## Fe₂Ni [P-3m1]
PBEsol results
volume: 11 A^3/atom

## BeZnSnGeP4 [C2]
PBEsol results
remark: doubtful: it relaxed to a cell whose proportions differ from the given one's by over 8%
volume: 20 A^3/atom

## Mn₂Sn [P-62m]
PBEsol results
volume: 16 A^3/atom
experiment: Mn2Sn (P63/mmc): volume = 15.23 Å³/atom (diffraction)

## L12 ZrPt3 [Pm-3m]
r²SCAN results
volume: 16 A^3/atom
experiment: volume = 15.88 Å³/atom (diffraction)

## Ir4AgCu [Amm2], -1.2% uniaxial strain along [010]
r²SCAN results
volume: 14 A^3/atom

## AuCuP₂Sr₂ [P-6m2]
HSE06 results
volume: 22 A^3/atom

## C10H18Br2N4S2Sn [P-1], at 0.5 GPa
r²SCAN+D3(BJ) results
volume: 11 A^3/atom
experiment: C10H18Br2N4S2Sn (P-1) at ambient pressure: volume = 11.75 Å³/atom (293 K, diffraction)

## Ca₃Pt₂Sr₂ [C2/m]
HSE06 results
volume: 32 A^3/atom

## AlMg₂ [Pnma]
r²SCAN results
volume: 20 A^3/atom

## CaMn₂P₂ [I4/mmm], in the ferromagnetic phase
PBEsol results
volume: 14 A^3/atom

## Pd₈Zr [I4/mmm]
GFN1-xTB (tight binding) results
volume: 17 A^3/atom

## MoSi₄Ti₃ [Pm], (001)-plane biaxial strain: -4.5%
r²SCAN results
volume: 14 A^3/atom

## Ag2CdGeS3Se [Cm]
HISS results
volume: 24 A^3/atom

## H₄Si [C2/c], external pressure of 2 GPa
r²SCAN+D3(BJ) results
remark: doubtful: two programs disagree under rev-vdW-DF2
volume: 10 A^3/atom

## Al₆LaLuMn₂ [Fm-3m]
r²SCAN results
volume: 19 A^3/atom

## HgPb₅SeTe₅ [P3m1]
r²SCAN results
volume: 33 A^3/atom

## AgH₆MnNa [F-43m]
MACE-MPA-0 (machine-learned potential) results
volume: 10 A^3/atom

## CN₂Nb₃W [Imm2]
PBEsol results
volume: 12 A^3/atom

## AuMo₂Se₄ [Fd-3m]
PET-OMat-S (machine-learned potential) results
remark: not the ground state
volume: 23 A^3/atom

## AsSU [P4/nmm]
HSE06 results
volume: 21 A^3/atom
experiment: volume = 20.18 Å³/atom (diffraction)

## Si₃Ti₂Zr [I4/mmm]
PBEsol results
volume: 17 A^3/atom

## Y2Ir6Al3B [P-6m2]
HSE06 results
volume: 16 A^3/atom

## tetragonal O₃SnSr, (001)-plane biaxial strain: +1.5%
PBEsol results
volume: 14 A^3/atom
experiment: unstrained O3SnSr (Pnma): volume = 13.07 Å³/atom (diffraction)

## CuAlO2 [R3m]
PBEsol results
volume: 11 A^3/atom
experiment: CuAlO2 (R-3m): volume = 10.04 Å³/atom (diffraction)

## CoIr₂Nb [Amm2]
r²SCAN results
volume: 14 A^3/atom

## Ag₃Co₄ [R-3m], ε_[11-20] = +0.75%, uniaxial
EAM (force field) results
volume: 14 A^3/atom

## Al₄Cr₃Ru [P4/mmm]
r²SCAN results
volume: 14 A^3/atom

## B₆Ta₂W [R-3m], ε_[11-20] = +2%, uniaxial
PET-OMat-S (machine-learned potential) results
volume: 9 A^3/atom

## AgBi₂LiSe₄ [P2/m]
PBEsol results
volume: 24 A^3/atom

## Au₄Pb [I4/m]
HISS+SOC results
remark: doubtful: it relaxed to a cell whose proportions differ from the given one's by over 8%
volume: 20 A^3/atom

## Cu₃W [Fm-3m], (001)-plane biaxial strain: -1.2%
PET-OMat-S (machine-learned potential) results
volume: 13 A^3/atom

## CsHP [C2/m]
r²SCAN results
volume: 28 A^3/atom